LAK run on rock-salt NaBr in Fm-3m, -1.2% biaxial strain in the (001) plane finished: calculated band gap Eg = 5.34 eV; vs lab value: unstrained NaBr (rock-salt, Fm-3m): band gap 7.5 eV (approximate)
DFT (LDA) run on Zn2SrSb2 in P-4m2, no. 115 (remark: doubtful) finished: density of states within about 0.2 eV of the Fermi energy = 0.336 states/eV per atom
DFT-PBE run on MgGeN2 in R-3m finished: atomic volume = 9.7 Å³ per atom
DFT-r2SCAN run on delafossite YCuO2 in R-3m, no. 166 (remark: doubtful) finished: hole eff. mass (directional harmonic avg.) = 3.050 m0
DFT-PBEsol run on HfMoN2 in P4/mmm finished: density of states within about 0.2 eV of the Fermi energy = 0.623 states/eV per atom, mean magnitude of the group velocity on the Fermi surface = 5.110 10⁵ m/s
PBE0@PBE run on AlGaIn2N4 in P3m1, no. 156, uniaxial [0001] strain of -1.2% finished: calculated smallest direct gap = 2.189 eV
SevenNet-0 (machine-learned potential) run on TaPb2YO6 in P4/mmm, no. 123, in the unit cell of ScPb2TaO6 (remark: without LO-TO splitting) finished: top zone-centre optical mode = 866 1/cm
PET-OMat-S (machine-learned potential) run on Ni3HfSi3Ge in Pm, no. 6 finished: lowest zone-centre optic mode frequency (negative when imaginary) = 68.57 1/cm
DFT (LDA) run on CdCu2O4 in R3m, no. 160 finished: theoretical density = 6.604 g/cm³, mean nearest-neighbor separation = 1.929 Å, lattice parameter a = 5.881 Å, lattice parameter c = 15.29 Å, shortest interatomic distance involving Cu = 1.869 Å
DFT-PBEsol run on Ag6MgP4 in P-6m2, no. 187 finished: atomic volume = 16.8 Å³ per atom
SCAN run on zinc blende indium nitride finished: atomic volume = 15.5 Å³ per atom; vs lab value: InN (P63mc): volume 15.39 Å³/atom (diffraction)
PET-OMat-S (machine-learned potential) run on Al2GaInSe6 in R3, no. 146, (0001) in-plane biaxial strain of -1.2% finished: atomic volume = 22.4 Å³ per atom
PET-OMat-S (machine-learned potential) run on Fe4NbY in F-43m, no. 216 (remark: without LO-TO splitting) finished: top zone-centre optical mode = 316 1/cm
DFT-r2SCAN run on indium monoselenide in I4/mcm, no. 140, in the unit cell of InTe finished: mean nearest-neighbor separation = 2.894 Å, average of the 2 shortest interatomic distances from the Se site = 2.657 Å
DFT-PBE run on CaTi2O5 in Pmmn (remark: doubtful) finished: electron band mass = 1.26 m0
rev-vdW-DF2 run on In2SeS in P-6m2 (remark: without LO-TO splitting) finished: top zone-centre optical mode = 268 1/cm